{"formula": "CrHf4", "sg": "I4/m, No. 87", "xc": "r2SCAN", "bulk modulus [GPa]": 111}
{"formula": "Ba2CrSbO6", "sg": "C2/m", "case": "on the lattice of Sr2CrSbO6", "xc": "PBEsol", "largest spin moment on one atom [μB]": 2.414}
{"formula": "ZnPt3", "sg": "Cmmm, No. 65", "xc": "r2SCAN", "volume [Å³ per atom]": 14.8, "observed": "ZnPt3 (Pm-3m): volume = 14.75 Å³/atom (diffraction)"}
{"formula": "ordered AuIn0.5Ga0.5Te2", "sg": "I-42m, No. 121", "xc": "OFR2", "energy of formation [eV per atom]": -0.22}
{"formula": "ordered Hf0.5Zr0.5PtS4", "sg": "C2/m, No. 12", "xc": "HSE06+D3(BJ)", "remark": "doubtful", "mean electron mass [electron masses]": 0.52}
{"formula": "MgMoTeO6", "sg": "P312", "case": "on the lattice of MgMnTeO6", "xc": "HSE06", "lowest optical phonon at the zone centre (negative if imaginary) [cm⁻¹]": -32.89}
{"formula": "GaPtGe", "sg": "F-43m, No. 216", "xc": "OFR2", "density of states within about 0.2 eV of the Fermi level [states/eV per atom]": 0.331, "mean Fermi velocity [10⁵ m/s]": 9.180}
{"formula": "Si7C", "sg": "Amm2, No. 38", "case": "in the unit cell of Ge7C", "xc": "PET-OMat-S (machine-learned potential)", "lowest optical phonon at the zone centre (negative if imaginary) [cm⁻¹]": 114.0}
{"formula": "TaTiGe", "sg": "Fmmm", "xc": "PET-MAD-S 1.6 (machine-learned potential)", "lowest optical phonon at the zone centre (negative if imaginary) [cm⁻¹]": 74.38}
{"formula": "RhRuCa2Ge2", "sg": "P-4m2, No. 115", "xc": "PET-OMat-S (machine-learned potential)", "bulk modulus [GPa]": 64}
{"formula": "half-Heusler MgAuSn", "sg": "F-43m", "xc": "HSE06", "density of states within about 0.2 eV of the Fermi level [states/eV per atom]": 0.302, "mean Fermi velocity [10⁵ m/s]": 11.61}
{"formula": "AlCuPt", "sg": "P-3m1, No. 164", "xc": "SevenNet-0 (machine-learned potential)", "elastic constant C11 [GPa]": 205.2, "elastic constant C12 [GPa]": 155.0, "elastic constant C13 [GPa]": 116.9, "elastic constant C33 [GPa]": 214.0, "elastic constant C44 [GPa]": 13.26}
{"formula": "GaNi4Sc", "sg": "F-43m, No. 216", "xc": "PBEsol", "remark": "without LO-TO splitting", "top optical phonon [cm⁻¹]": 391}
{"formula": "SrNa2GeI6", "sg": "R3, No. 146", "xc": "PBEsol", "static permittivity": 11.4}
{"formula": "CdSiPAs", "sg": "I212121", "xc": "HSE06", "computed band gap [eV]": 1.86}
{"formula": "K2MgHfTe4", "sg": "I-42m", "xc": "HSE06", "energy of formation [eV per atom]": -1.06}